DFT results

LaRh2Te2 in I4/mmm by DFT-r2SCAN => cell volume per atom 22.9 Å3/atom
CrU2N3 in Immm by DFT-PBE => cell volume per atom 12.5 Å3/atom
LiSr2AuP2 in P-6m2 by r²SCAN+rVV10 => cell volume per atom 22.6 Å3/atom
Na3MoRh2As3 in P21/m by DFT-PBEsol => cell volume per atom 19.1 Å3/atom
LiCu3O4 in Cmmm by DFT-r2SCAN => cell volume per atom 9.8 Å3/atom
NaTaF4 in P21/c by r²SCAN+rVV10 => cell volume per atom 13.7 Å3/atom
LuRh2B2 in Fddd by DFT-r2SCAN => cell volume per atom 13.9 Å3/atom
NSe2Cl3 in P21/c by r²SCAN+D4 => cell volume per atom 25.4 Å3/atom
BiAlO3 in R-3 by r²SCAN+rVV10 => cell volume per atom 14.1 Å3/atom
LuY2Mg3Cu3 in Amm2 by DFT-r2SCAN => cell volume per atom 20.9 Å3/atom
Be4In5Ir3S16 in P-1 by DFT-HSE06 => cell volume per atom 18.8 Å3/atom
SrCaOI2 in C2/m by r²SCAN+rVV10 => cell volume per atom 29.6 Å3/atom
KAuO2 in Cmcm by DFT-r2SCAN => cell volume per atom 19.1 Å3/atom [expt.: KAuO2 (Pmmm): volume = 15.75 Å³/atom (diffraction)]
LiLu2TaO6 in R3 by r²SCANh => cell volume per atom 12.6 Å3/atom
stangersite (SnGeS3) by DFT-PBE => cell volume per atom 27.9 Å3/atom [expt.: volume = 24.47 Å³/atom (diffraction)]
KAgBi2Se4 in R-3m by DFT-r2SCAN => cell volume per atom 27.6 Å3/atom
(PH3I2)(PI2Cl) in P1 by r²SCAN+D4 => cell volume per atom 29.0 Å3/atom
KOH·2H2O in Pmm2 by DFT-r2SCAN => cell volume per atom 9.0 Å3/atom
RbCrSe in P4/nmm by DFT-r2SCAN => cell volume per atom 26.9 Å3/atom
Tl2MnSnTe4 in I-42m by r²SCAN+rVV10 => cell volume per atom 32.1 Å3/atom [expt.: volume = 31.72 Å³/atom (175 K, diffraction)]
Pb2SnF6 in P3 by DFT-r2SCAN => cell volume per atom 16.5 Å3/atom
As3OS5I in P-1 by r²SCAN+D4 => cell volume per atom 27.8 Å3/atom
NaVO3 in C2/c by DFT-r2SCAN => cell volume per atom 11.7 Å3/atom [expt.: NaVO3 (Cc): volume = 13.74 Å³/atom (diffraction)]
NaCaSb in Pnma by DFT-PBE => cell volume per atom 29.5 Å3/atom
NaCdTl in Cmcm by DFT-r2SCAN => cell volume per atom 26.9 Å3/atom
KVF6 in Fm-3m by DFT-r2SCAN => cell volume per atom 21.7 Å3/atom
Li5TcO6 in C2/m by DFT-r2SCAN => cell volume per atom 8.4 Å3/atom
KBaSb in P63/mmc by BEEF-vdW => cell volume per atom 40.5 Å3/atom
Ba2InTaO6 in Fm-3m by r²SCAN+U => cell volume per atom 14.3 Å3/atom
AuCdSn3 in R-3m by DFT-r2SCAN => cell volume per atom 29.2 Å3/atom
Co3O(SeO4)(OH)4 in P1 by r²SCAN+U => cell volume per atom 9.4 Å3/atom
Rb2NiFeO4 in Pc by r²SCAN+U => cell volume per atom 16.7 Å3/atom